DFT results

| Crystal | Space group | Case | Theory | Remark | Result | observed |
|---|---|---|---|---|---|---|
| ZrIr2Zn(110) slab | Fm-3m | slab thickness = 6.6 Å | rev-vdW-DF2 | doubtful | DOS near E_F (about ±0.2 eV) 0.646 states/eV per atom | - |
| NiTa2O6 | P42/mnm | - | PET-OMat-S (machine-learned potential) | - | volume 11.7 Å³ per atom | volume 11.33 Å³/atom (diffraction) |